Calculated properties

* Sn4Se5S3 [#8]: PBE+D3(BJ) volume 24.5 Å³ per atom
* Pb2MgMoO6 [#87]: DFT (PBE) volume 13.2 Å³ per atom
* Heusler LiAg2Sn: PET-OMAD-S (machine-learned potential) volume 17.5 Å³ per atom; vs experimental value: volume 17.90 Å³/atom (293 K, diffraction)
* Na3Y3Se5S [#8]: DFT (PBEsol) volume 24.4 Å³ per atom
* NaLi3PbO4 [P-1]: DFT (PBEsol) (remark: doubtful: a reported test of magnetic order or of stability may not show what is said of it) volume 11.1 Å³ per atom
* FeCo2Ni3 [#99]: EAM (force field) volume 11.1 Å³ per atom
* Ta2MoCo9 [#160]: DFT (PBEsol) volume 11.4 Å³ per atom
* diindium trisulfide (In2S3) [#148]: DFT (LDA) volume 22.2 Å³ per atom; vs experimental value: In2S3 (R-3c): volume 21.83 Å³/atom (diffraction)
* TaSi2C2Sn [#156]: PET-OMat-S (machine-learned potential) volume 14.4 Å³ per atom
* PbSiGe2 [#115]: MS2 volume 25.8 Å³ per atom
* BiAlS3 [#156]: PBE+D3(BJ) volume 23.6 Å³ per atom
* Mn3Pt [P63/mmc]: PET-OMat-S (machine-learned potential) volume 12.1 Å³ per atom; vs experimental value: Mn3Pt (Pm-3m): volume 14.08 Å³/atom (diffraction)
* Li4SiCPN3 [#38]: vdW-DF-cx volume 16.9 Å³ per atom
* lead zirconate titanate 50/50 (Pb2ZrTiO6) [#160]: MACE-MPA-0 (machine-learned potential) volume 14.1 Å³ per atom
* YPtBi [F-43m]: PET-OMat-S (machine-learned potential) volume 25.6 Å³ per atom
* orthorhombic barium dibromide: PET-OMat-S (machine-learned potential) volume 35.9 Å³ per atom; vs experimental value: volume 33.90 Å³/atom (diffraction)
* cubic gallium mononitride: DFT (PBEsol) volume 11.4 Å³ per atom; vs experimental value: GaN (P63mc): volume 11.52 Å³/atom (diffraction)
* pseudobrookite-type magnesium dititanate: DFT (PBEsol) volume 11.3 Å³ per atom; vs experimental value: volume 11.37 Å³/atom (diffraction)
* R8 germanium: MACE-MPA-0 (machine-learned potential) volume 21.6 Å³ per atom; vs experimental value: Ge (Fd-3m): volume 22.64 Å³/atom (298 K, diffraction)
* TiNbGe2 [#65]: PET-OMat-S (machine-learned potential) volume 16.8 Å³ per atom
* Cs2ZrF6 [P-3m1]: DFT (LDA) volume 17.6 Å³ per atom; vs experimental value: volume 19.81 Å³/atom (diffraction)
* Co5Ag2 [#12]: EAM (force field) volume 13.1 Å³ per atom
* MgCdSSe [P3m1]: DFT (PBE) volume 26.4 Å³ per atom
* YInSi2O7 [C2]: DFT (PBE) volume 12.8 Å³ per atom
* NbWS4 [#8]: PBE+D3(BJ) volume 17.8 Å³ per atom
* NaSc3HgSbAs3 [#160]: DFT (PBE) volume 29.0 Å³ per atom
* TiSn2SiO8 [P3m1]: MACE-MPA-0 (machine-learned potential) volume 25.0 Å³ per atom
* Zr2TaAu [#40]: EAM (force field) volume 21.4 Å³ per atom
* B4PN3 [#215]: SevenNet-l3i5 (machine-learned potential) volume 7.0 Å³ per atom
* nickel (Ni) [#225]: PW91 volume 10.9 Å³ per atom; vs experimental value: volume 10.94 Å³/atom (diffraction)
* zirconium titanate (ZrTiO4) [#7]: PET-OMat-S (machine-learned potential) volume 11.2 Å³ per atom
* Ni6CdHg2Pb3 [#187]: DFT (PBE) volume 18.4 Å³ per atom